Calculated properties

At the BLYP level, VAlN (space group No. 129) shows a density of states within about 0.2 eV of the Fermi level of 0.578 states/eV per atom.

At the PBEsol level, In$_3$Bi (space group No. 225) (in the Li$_3$Bi lattice) (remark: doubtful) shows a density of states within about 0.2 eV of the Fermi level of 0.509 states/eV per atom and a mean Fermi velocity of 11.07 10⁵ m/s.

According to PBEsol, SnAg2In (space group Fm-3m) (at 12 GPa) has a density of states within about 0.2 eV of the Fermi level of 0.433 states/eV per atom and a mean Fermi velocity of 11.34 10⁵ m/s.

At the PBEsol level, Nb2CGe MAX phase (space group P63/mmc) shows a density of states within about 0.2 eV of the Fermi level of 0.386 states/eV per atom.

According to LDA, ZrMoN$_2$ (space group No. 187) (under biaxial strain of -1.5% in the (0001) plane) has a density of states within about 0.2 eV of the Fermi level of 0.253 states/eV per atom.

According to optB86b-vdW, VWGe$_2$Si$_2$ (space group No. 123) (under biaxial strain of -1% in the (001) plane) has a density of states within about 0.2 eV of the Fermi level of 0.354 states/eV per atom, an energy relative to the unstrained cell of 3.542 meV/atom and a mean in-plane stress, positive in tension of -3.975 GPa.

According to revPBE, RuFeNiAl (space group No. 216) has a density of states within about 0.2 eV of the Fermi level of 0.754 states/eV per atom, a mean Fermi velocity of 2.493 10⁵ m/s, a spin polarisation near the Fermi level of -62.63 % and a largest spin moment on one atom of 2.963 μB.

According to revPBE, AgInSn (space group No. 8) (under biaxial strain of +2% in the (010) plane) has a density of states within about 0.2 eV of the Fermi level of 0.456 states/eV per atom.

According to PBE, Ta$_4$VC$_5$ (space group No. 139) has a density of states within about 0.2 eV of the Fermi level of 0.421 states/eV per atom.

At the PBE level, Hf$_2$CoRu$_3$Si$_4$ (space group No. 21) shows a density of states within about 0.2 eV of the Fermi level of 0.448 states/eV per atom.

According to LDA, ZrTi2VSi4 (space group Pmm2) has a density of states within about 0.2 eV of the Fermi level of 0.561 states/eV per atom.

At the PBEsol level, LaNiC2 (space group Amm2) shows a density of states within about 0.2 eV of the Fermi level of 0.516 states/eV per atom, a mean Fermi velocity of 2.917 10⁵ m/s, a Drude plasma energy (mean over directions) of 3.184 eV and a resistivity times mean free path, ρλ (mean over directions) of 15.55 10⁻¹⁶ Ω m².

At the RPBE level, Co3PdB2 (space group Fmm2) shows a density of states within about 0.2 eV of the Fermi level of 1.148 states/eV per atom, a spin polarisation near the Fermi level of -57.76 % and a largest spin moment on one atom of 1.047 μB.

According to LDA, TaSi$_3$C$_4$ (space group No. 156) has a density of states within about 0.2 eV of the Fermi level of 0.369 states/eV per atom.

At the PBE level, PtNi$_2$PdGe$_2$Si$_2$ (space group No. 6) shows a density of states within about 0.2 eV of the Fermi level of 0.252 states/eV per atom.

According to LDA, Pt$_3$TeSe$_5$ (space group No. 156) has a density of states within about 0.2 eV of the Fermi level of 0.300 states/eV per atom.

In the lab, Ni (Fm-3m) shows an ordered moment of 0.62 μB (for Ni, neutron scattering). At the PBE level, Ni (space group Fm-3m) shows a density of states within about 0.2 eV of the Fermi level of 1.583 states/eV per atom, a mean Fermi velocity of 2.950 10⁵ m/s, a spin polarisation near the Fermi level of -78.46 % and a largest spin moment on one atom of 0.674 μB.

According to PBEsol, YP (space group No. 225) has a density of states within about 0.2 eV of the Fermi level of 0.114 states/eV per atom, a shear modulus (Hill average) of 61.99 GPa, a Young's modulus (Hill average) of 151.8 GPa, an elastic constant C11 of 221.0 GPa, an elastic constant C12 of 27.08 GPa and an elastic constant C44 of 45.59 GPa.

At the LAK level, WMoS$_6$ (space group No. 123) (at 4 gigapascals) (remark: doubtful) shows a density of states within about 0.2 eV of the Fermi level of 0.561 states/eV per atom.

According to PBEsol, PtPd (space group No. 166) (in the FePd lattice) has a density of states within about 0.2 eV of the Fermi level of 1.528 states/eV per atom and a mean Fermi velocity of 4.139 10⁵ m/s.

At the PBE level, W4IrNi (space group R-3m) shows a density of states within about 0.2 eV of the Fermi level of 0.914 states/eV per atom.

At the PBEsol level, gamma-TiH (space group No. 131) (under biaxial strain of -1.5% in the (001) plane) shows a density of states within about 0.2 eV of the Fermi level of 0.575 states/eV per atom, a mean Fermi velocity of 2.556 10⁵ m/s, an energy relative to the unstrained cell of 2.889 meV/atom and a mean in-plane stress, positive in tension of -3.188 GPa.

At the r²SCAN level, KCuH3 (space group Pm-3m) (remark: doubtful) shows a density of states within about 0.2 eV of the Fermi level of 0.140 states/eV per atom.

According to PBEsol, tetragonal WSi$_2$ has a density of states within about 0.2 eV of the Fermi level of 0.085 states/eV per atom.